YScAlN3 [Cm]; LDA (remark: doubtful: the gap is so narrow that the bands may be inverted); harmonic mean of the directional hole effective masses: 0.421 m0
hexagonal La2O3 [P-3m1], +3% biaxial strain in the (0001) plane, other dimensions held; PBEsol; harmonic mean of the directional hole effective masses: 1.771 m0; E_strain: 27.60 meV/atom; average in-plane normal stress (+ tensile, − compressive): 8.850 GPa
ordered Sn0.5Ge0.5S1.5Se0.5 [P1], +1.5% biaxial strain parallel to (001); rSCAN (remark: doubtful); harmonic mean of the directional hole effective masses: 1.080 m0
tetragonal lead titanate [P4mm], uniaxially strained by +0.8% along [110]; PBE; harmonic mean of the directional hole effective masses: 0.486 m0
nickel tantalate [P-1]; r2SCAN; harmonic mean of the directional hole effective masses: 4.831 m0; largest single-site spin moment (m_max): 1.629 μ_B; vs expt.: NiTa2O6 (P42/mnm): ordered moment = 1.93 μB (for Ni, at 2 K, by neutron diffraction, on a powder)
CaFCl [P4/nmm], -0.75% biaxial strain parallel to (001); PBE (remark: doubtful); harmonic mean of the directional hole effective masses: 5.572 m0
Al3PAs2 [Cm]; PBE; harmonic mean of the directional hole effective masses: 0.266 m0; isotropic shear modulus μ (Hill approximation): 42.14 GPa; VRH Young's modulus: 105.8 GPa; highest Γ-point phonon frequency of the simulation cell: 402.4 1/cm; total-energy difference E − E(ordered Imm2): 1.932 meV/atom
MgZn2O3 [Cmc2_1]; PBE (remark: doubtful); harmonic mean of the directional hole effective masses: 0.761 m0